Simulation summary

1. Ti6Cd2Cu intermetallic in Fmmm, #69, [010] axis strained uniaxially by +2.25%: HISS calculated bandgap 0.00 eV
2. TiMoN2 (titanium molybdenum nitride) in P-6, #174: r2SCAN-L density of states N(E) averaged over approximately EF ± 0.4 eV 0.200 states/eV per atom
3. IrAl6Si2 (iridium aluminum silicide) in P-62m, #189: PBEsol (remark: without LO-TO splitting) highest Γ-point phonon frequency 374 cm-1
4. CaYZn2Ge2 (calcium yttrium zinc germanide) in P-3m1, #164: HSEsol elastic stiffness c33 74.88 GPa, elastic stiffness c44 42.05 GPa, ν_VRH 0.219, longitudinal acoustic velocity (polycrystalline average) 4.919 km/s, vt (polycrystal) 2.950 km/s, θD^el 354.9 K
5. MgLaNi2P2 (magnesium lanthanum nickel phosphide) in P-3m1, #164: PET-OMat-S (machine-learned potential) wavenumber of the lowest-lying optical phonon at the Brillouin zone centre (negative if imaginary) 117.7 cm-1
6. ordered Cs2MgPbAs1.5P0.5 in Fmm2, #42: PBEsol wavenumber of the lowest-lying optical phonon at the Brillouin zone centre (negative if imaginary) -69.61 cm-1
7. Cd5MgSe3Te3 in P3m1, #156: PBEsol (remark: doubtful: the gap is so narrow that the bands may be inverted) directionally averaged hole effective mass (harmonic mean) 0.161 m_0
8. HgSnBiAs (mercury tin bismuth arsenide) in I2_12_12_1, #24: HISS density of states N(E) averaged over approximately EF ± 0.2 eV 0.023 states/eV per atom
9. Ba3Pt2AuAs3 (barium platinum gold arsenide) in R32, #155: HSE06 (remark: doubtful) energy relative to the composition-weighted average of BaAuAs and BaPtAs in their P-6m2 forms -9.463 meV per atom
10. HfTi4MoN6 (hafnium titanium molybdenum nitride) in P4/mmm, #123: HSE06 (remark: doubtful: it includes the strain energy of another functional's geometry) E_f -1.49 eV atom⁻¹
11. BeCdPo2 in Pmn2_1, #31: HSE06 calculated Eg^dir 0.852 eV
12. chlorine monofluoride in P2_1/c, #14, pressurized to 1.5 GPa: HSE06+D3 calculated Eg^dir 4.131 eV
13. Fe2CoIr6 intermetallic in P-31m, #162: PBEsol calculated bandgap 0.00 eV
14. ordered GeS0.2Se0.6Te0.2 in R3m, #160, biaxially strained by +1% in the (0001) plane: LDA atomic volume 22.4 Å^3/atom
15. KLiPdF6 in P312: HSE06 (remark: doubtful) directionally averaged hole effective mass (harmonic mean) 6.886 m_0
16. Ru3Sn2Si (ruthenium tin silicide) in Cmmm, #65: r2SCAN density ρ 10.35 g/cm3, average distance from each atom to its closest neighbor 2.605 Å, a-axis length 4.484 Å, unit-cell parameter b 13.18 Å, lattice parameter c 3.088 Å, mean Sn-site bond distance (CN = 14) 2.908 Å
17. Mn2CoIn intermetallic in F-43m, #216, biaxially strained by -1% in the (111) plane: PBEsol+DMFT (remark: not the ground state) largest lasting magnetic moment of any d shell in the paramagnetic regime 3.555 μB, largest instantaneous d-shell magnetic moment 3.713 μB
18. Li3RhO4 (lithium rhodium oxide) in Cmmm, #65, biaxially strained by -1% in the (010) plane: HSE06 net magnetic moment μ 0.00 μB/atom
19. copper(II) metasilicate in Pmma, #51, [010] axis strained uniaxially by +3%: r2SCAN+D3(BJ) (remark: not the ground state; doubtful) wavenumber of the lowest-lying optical phonon at the Brillouin zone centre (negative if imaginary) 41.57 cm-1
20. CuTlTe2 in I-42d: PET-MAD-S 1.6 (machine-learned potential) wavenumber of the lowest-lying optical phonon at the Brillouin zone centre (negative if imaginary) 44.46 cm-1
21. LaPtGe2Si in I4mm: r2SCAN+rVV10 atomic volume 19.4 Å^3/atom
22. Tl2Pb2S3 (thallium lead sulfide) in C2/m, #12, biaxially strained by +2% in the (001) plane: r2SCAN+rVV10+SOC energy difference ΔE with respect to the unstrained lattice 4.531 meV per atom, average in-plane stress (tensile positive) 1.327 GPa
23. Rh2Cu3 in R-3m, +1% biaxial strain in the (0001) plane: r2SCAN (remark: without LO-TO splitting) highest Γ-point phonon frequency 254 cm-1
24. Zn6TiO8 (zinc titanium oxide) in Fm-3m, #225, [111] axis strained uniaxially by +0.75%: HISS calculated Eg^dir 4.316 eV
25. stannite Cu2ZnSiTe4 in I-42m: DD-r2SCANH calculated bandgap 0.95 eV [experiment: band gap 1.47 eV (tetragonal)]
26. zincblende zinc(II) sulfide, biaxially strained by +1% in the (111) plane: PBEsol+D3 atomic volume 18.9 Å^3/atom [experiment: unstrained ZnS (F-43m): volume 20.51 Å³/atom (diffraction)]
27. CrGa2 intermetallic in P6/mmm, #191: HISS calculated bandgap 0.00 eV
28. ordered K0.5Rb1.5PtH2 in P-4m2, #115, [100] axis strained uniaxially by -0.8%: PBEsol wavenumber of the lowest-lying optical phonon at the Brillouin zone centre (negative if imaginary) 30.39 cm-1, orientationally averaged electronic relative permittivity εr,∞ 3.486, n∞ (orientational average) 1.867
29. ordered Ba0.5Sr0.5CaSi in Pmn2_1, #31: r2SCAN atomic volume 31.7 Å^3/atom
30. Mg2AgInSe4 (magnesium silver indium selenide) in I-42m, #121: r2SCAN0 calculated Eg^dir 3.114 eV
31. Zr2NbTaN4 in Pmm2: PET-OMat-S (machine-learned potential) (remark: without LO-TO splitting) highest Γ-point phonon frequency 624 cm-1
32. ZrAl2 in P6/mmm, -3% uniaxial strain along [1-100]: HSEsol (remark: doubtful) energy difference ΔE with respect to the unstrained lattice 10.22 meV per atom